DFT results

crystal, symmetry, case, method, result, observed
zirconium(III) chloride, P63/mcm, -, r²SCAN+D4, unit-cell parameter a 6.446 Å; cell parameter along the c axis 6.029 Å, "a = 6.38 Å (β-TiCl3 type, X-ray diffraction)"
LaAgSb2, P4/nmm, -, revTPSS, unit-cell parameter a 4.398 Å; cell parameter along the c axis 10.670 Å, "a = 4.39, c = 10.84 Å (tetragonal high-temperature phase)"
alpha-dysprosium, -, -, r²SCAN+D4, unit-cell parameter a 3.590 Å; cell parameter along the c axis 5.732 Å, "a = 3.59, c = 5.647 Å"
cadmium monoantimonide, Pbca, -, revTPSS, unit-cell parameter a 6.449 Å; b 8.312 Å; cell parameter along the c axis 8.536 Å, "a = 6.47 Å (300 K, on the paper's own axes)"
cobalt ferrite, Imma, -, revPBE, unit-cell parameter a 5.986 Å; b 5.886 Å; cell parameter along the c axis 8.458 Å, -
NbFeSb, F-43m, -, revTPSS, unit-cell parameter a 5.891 Å, "a = 5.956 Å (300 K, powder XRD)"
Cs2AgSbCl6 double perovskite, Fm-3m, -, revTPSS, unit-cell parameter a 10.743 Å, a = 10.713 Å (powder X-ray diffraction)
monoclinic bismuth manganese trioxide, C2/c, -, HSEsol, "unit-cell parameter a 9.475 Å; b 5.579 Å; cell parameter along the c axis 9.792 Å; ∠(a, c) 111.18 degrees", "a = 9.552, b = 5.627, c = 9.878 Å (single crystal, 300 K, single-crystal X-ray diffraction, on the paper's own axes)"
gallium(III) antimonide-I, -, -, revTPSS, unit-cell parameter a 6.129 Å, "a = 6.096 Å (cubic, 300 K)"
rock salt samarium monosulphide, Fm-3m, 4f electrons treated as valence, GGA-PBEsol, unit-cell parameter a 5.694 Å, "a = 5.97 Å (rocksalt, semiconducting phase)"